First-principles data

barium strontium titanium oxide BaSrTi₂O₆ [P4/mmm] / DFT (PBEsol) / E_form -3.2 eV atom⁻¹
rock-salt HoAs, (110) biaxial strain, ε = +1.5% / DFT (PBEsol) (remark: not the ground state; doubtful: the cells may be in different spin or electronic states, so their differences needn't come from the stated change) / net spin moment 1.9 μB/atom
ordered GaP₀.₇₅As₀.₂₅ [P3m1] / HSE06+D3(BJ) / calculated bandgap 1.7 eV; vs measured: GaP0.75As0.25 (alloy, F-43m): band gap 2.12 eV (300 K, indirect, single-crystal epitaxial film, optical measurement)
potassium manganese oxide K₂Mn₆O₁₃ [C2/m] / r2SCAN meta-GGA / net spin moment 0.9 μB/atom
Li2GaAlO4 [C2/m], +3% biaxial strain in the (001) plane / HSE06@PBE / calculated bandgap 6.0 eV
wurtzite MgO [P63mc] / GLLB-SC / me* 0.43 m₀
zinc-blende HfC [F-43m], at 12 GPa / HSE06@PBE / calculated minimum direct band gap 0.676 eV
PbSiC₂ [P3m1], (101̄0) biaxial strain, ε = -1% / DFT (PBE) (remark: doubtful) / direction-averaged optical dielectric constant 10.66
calcium zirconium titanium oxide Ca₂ZrTiO₆ [P4/mmm] / DFT (PBEsol) (remark: doubtful: it includes the strain energy of another functional's geometry) / E_form -3.2 eV atom⁻¹
NdGa₃ intermetallic [Pm3̄m] / PBEsol+U / near-Fermi-level density of states (DOS, window half-width ≈ 0.4 eV) 0.394 states/eV per atom / largest atomic spin magnetic moment 2.856 Bohr magnetons
yttrium aluminum nitride YAl₇N₈ [P3m1] / HSE06@PBE / calculated bandgap 3.8 eV
CoAl intermetallic [R3̄m] / PET-OMat-S (machine-learned potential) / energy per atom referenced to the CsCl-type structure 346.9 meV atom⁻¹
Te₄Se₅ [P1], (100) biaxial strain, ε = +1.5% / DFT (PBEsol) (remark: doubtful: the gap is so narrow that the bands may be crossed or inverted) / calculated minimum direct band gap 0.022 eV
ordered ZnSe₀.₅Te₀.₅ [Pmn2₁] / r2SCAN meta-GGA / calculated bandgap 1.4 eV; vs measured: ZnSe0.5Te0.5 (alloy, F-43m): band gap 2.12 eV
siderite (FeCO₃) [R3̄c], (112̄0) biaxial strain, ε = +1% / DFT (PBEsol) / net spin moment 0.8 μB/atom
hafnium manganese lead silicide HfMnPb₂Si₂ [C2/m] / SCAN (remark: doubtful: it includes the strain energy of another functional's geometry) / E_form 0.2 eV atom⁻¹
ordered Al₁.₅In₀.₅O₃ [R3] / SevenNet-l3i5 (machine-learned potential) (remark: without LO-TO splitting) / highest-frequency Γ mode without LO–TO splitting 694 cm⁻¹
lanthanum bismuth aluminum oxide LaBiAl₂O₆ [P4₂/mcm], (001) biaxial strain, ε = -1% / HSE06@PBE / calculated bandgap 4.2 eV
TiW intermetallic [Cmmm], shear strain of +2.4% between the [010] and [100] directions / DFT (PBEsol) (remark: without LO-TO splitting) / highest-frequency Γ mode without LO–TO splitting 239 cm⁻¹
manganese cobalt chromium oxide Mn₇CoCr₄O₁₆ [C222] / r2SCAN meta-GGA / calculated lowest unoccupied minus highest occupied band energy on the Brillouin-zone sampling grid (can exceed the band gap, 0 if smaller than 0.1 eV) 0.75 eV
cesium mercury oxide Cs₂HgO₂ [I4/mmm], (001) biaxial strain, ε = -1% / DFT (PBEsol) / V/N 28 A^3/atom; vs measured: unstrained Cs2HgO2 (I4/mmm): volume 27.46 Å³/atom (diffraction)
Hf3Zr3CN5 [Cm] / PET-MAD-S 1.6 (machine-learned potential) (remark: without LO-TO splitting) / highest-frequency Γ mode without LO–TO splitting 667 cm⁻¹
rubidium lead iodide RbPb₂I₅ [I4/mcm], (110) biaxial strain, ε = +1.5% / PBE+D3(BJ) / strain energy per atom 1.724 meV atom⁻¹ / average in-plane normal stress (+ tensile, − compressive) 0.496 GPa
TiW₂ intermetallic [Fmmm] / DFT (PBEsol) / crystallographic density Dx 14.66 g cm⁻³ / ⟨dNN⟩ 2.713 Å / unit-cell parameter a 3.140 Å / unit cell dimension b 4.491 Å / c-axis lattice parameter 13.35 Å / mean distance between the titanium site and the 8 closest atoms 2.737 Å
MoTaAs₂Cl₂ [Cm], under uniaxial strain of +1.2% in the [001] direction / PBE+D3(BJ) / longest Cl bond length in the first coordination shell 2.500 Å / average strain perpendicular to the loading direction -0.193 %
2H-WSe₂, (0001) biaxial strain, ε = -3% / PET-OMAD-S+D3(BJ) (machine-learned potential) / V/N 18 A^3/atom; vs measured: unstrained WSe2 (P63/mmc): volume 20.15 Å³/atom (diffraction)
BeBrCl [Pbam], -1% uniaxial strain along [001] / MACE-MPA-0+D3(BJ) (machine-learned potential) / V/N 25 A^3/atom
NbTa₂SbO₁₀ [Amm2] / PBE0 / calculated minimum direct band gap 5.283 eV
MoNbSe₃Te [P3m1], (0001) biaxial strain, ε = +2% / r²SCAN+D3(BJ) / unit-cell parameter a 3.499 Å / c-axis lattice parameter 13.12 Å / crystallographic density Dx 6.604 g cm⁻³ / ⟨dNN⟩ 2.612 Å / minimum distance from Te to its nearest neighbors 2.788 Å / longest Te bond length in the first coordination shell 2.788 Å
zirconium tantalum aluminum carbide Zr₃Ta₃Al₂C₄ [P3m1] / DFT (PBEsol) / V/N 14 A^3/atom
fcc Ni / WC+SOC / net spin moment 0.6 μB/atom; vs measured: saturation moment per atom 0.606 μB (extrapolated to 0 K)
magnesium mercury zinc telluride MgHgZnTe₃ [Imm2] / PET-OMAD-S (machine-learned potential) / lowest optical-branch frequency at the BZ center (negative for an imaginary mode) 22.59 cm⁻¹